First-principles data

HSE06 hybrid DFT run on BaSO4 [Pnma] finished: calculated energy band gap = 8.1 eV
r2SCAN meta-GGA run on trigonal KBiS2 [P-3m1, no. 164], (11-20) surface, 8.1 Å slab finished: calculated energy band gap = 2.3 eV [experiment: KBiS2 (R-3m): optical gap = 1.55 eV (at room temperature, by diffuse reflectance, on a powder)]
DFT (PBEsol) run on tetragonal Hf4FeSi [P4/mcc, no. 124] finished: calculated energy band gap = 0.0 eV
HSE06 hybrid DFT run on TaPt5, (110) slab, ~14 Å thick ({311} of the parent cubic lattice) finished: calculated energy band gap = 0.0 eV
r2SCAN meta-GGA run on SnO [P212121], (010) surface, 5.4 Å film finished: calculated energy band gap = 2.2 eV [experiment: bulk SnO (P4/nmm): band gap = 0.7 eV (indirect, optical absorption)]
HISS run on Ag2TlAsS4 [I222], (010) surface, 10.1 Å film finished: calculated energy band gap = 2.4 eV
HISS run on Co2Ni2InSnSb2 [Pmm2] finished: calculated energy band gap = 0.0 eV
HSE06 hybrid DFT run on orthorhombic CsNa2F3 [Immm, no. 71], (010) surface, 11.4 Å slab finished: calculated energy band gap = 6.7 eV
HSE06 hybrid DFT run on La3Ta2N6 [I4/mmm], (101) surface, 11.9 Å film finished: calculated energy band gap = 0.0 eV
BLYP run on BaGa2Ge2 [P-3m1], (10-11) surface, 13.4 Å film finished: calculated energy band gap = 0.0 eV
PBEsol+SOC run on tetragonal Np2Pd2In [P4/mbm, no. 127], (100) surface, 3.8 Å slab (remark: not the ground state) finished: calculated energy band gap = 0.0 eV
OFR2 run on tetragonal MoIr2 [I4_1/amd, no. 141] finished: calculated energy band gap = 0.0 eV
HSE06+D3 run on Ga2TeSe [Pnma], sheet, 1 layer finished: calculated energy band gap = 2.3 eV [experiment: GaTe0.5Se0.5 (alloy, monoclinic, C2/m): band gap = 1.8 eV (nanostructure, photoluminescence)]
DFT (PBEsol) run on tetragonal Li2O [P4_2/mnm, no. 136], (001) surface, 10.7 Å slab finished: calculated energy band gap = 3.0 eV [experiment: bulk Li2O (Fm-3m): band gap = 8.0 eV]
HSE06 hybrid DFT run on orthorhombic SnSiGe2 [Imm2, no. 44] finished: calculated energy band gap = 0.3 eV
PBEsol+DMFT run on CuNi3V4O14 [P1] (remark: doubtful: differences from other cells or methods may come from unequal k-meshes, smearings or other settings) finished: calculated energy band gap = 2.6 eV
DFT (PBEsol) run on Cs4Cl3Br [I4/mmm] finished: calculated energy band gap = 4.6 eV
HSE06 hybrid DFT run on tetragonal CoAgAl2 [I-4m2, no. 119], (100) surface, 5.5 Å slab finished: calculated energy band gap = 0.0 eV
HSE06 hybrid DFT run on tetragonal Sc3Zn2Ga [P4/mmm, no. 123], (110) surface, 9.3 Å slab finished: calculated energy band gap = 0.0 eV
HSE06 hybrid DFT run on monoclinic BaV2O6 [C2/m, no. 12], (010) surface, 7.5 Å slab finished: calculated energy band gap = 4.6 eV
HSE06 hybrid DFT run on tetragonal CoNi2Ga3 [P4/mmm, no. 123], (110) surface, 8.0 Å slab finished: calculated energy band gap = 0.0 eV
HISS run on Zr2Co2Al [Immm], (010) surface, 13.0 Å film finished: calculated energy band gap = 0.0 eV
r²SCAN+D3(BJ)-ATM+SOC run on cubic Mg8SiSn3 [Pm-3m, no. 221] finished: calculated energy band gap = 0.2 eV
DFT (PBEsol) run on monoclinic Ca2Zr3O8 [C2/m, no. 12], (100) surface, 5.2 Å slab finished: calculated energy band gap = 3.5 eV
PBE0@PBE run on rhombohedral SbInSeTe2 [R3m, no. 160], 2D sheet, 1-layer finished: calculated energy band gap = 1.7 eV
r²SCANh run on monoclinic Rb2SrSn2S4 [C2/m, no. 12] finished: calculated energy band gap = 1.5 eV
HSE06 hybrid DFT run on monoclinic Au6Ag5Ge [C2/m, no. 12], (010) surface, 8.6 Å slab finished: calculated energy band gap = 0.0 eV
optB88-vdW run on orthorhombic Nb3Ru [Immm, no. 71], (010) surface, 9.0 Å slab finished: calculated energy band gap = 0.0 eV
r2SCAN meta-GGA run on V2Se3 [Cm], (010) surface, 10.3 Å film (remark: doubtful: so small a gap may close between the k-points) finished: calculated energy band gap = 0.0 eV
DFT (PBEsol) run on monoclinic Sr2PtCuAl4 [Pm, no. 6] finished: calculated energy band gap = 0.0 eV
HISS+SOC run on AuIn3, (100) slab, ~10 Å thick finished: calculated energy band gap = 0.0 eV
HSE06 hybrid DFT run on Ca2Ti2SO5 [Fmm2] finished: calculated energy band gap = 3.7 eV